Calculations on hexagonal SiO2 (P6222) with GGA-PBE yield an atomic volume of 14.0 Å^3/atom. Experiment gives it a volume of 13.23 Å³/atom (diffraction).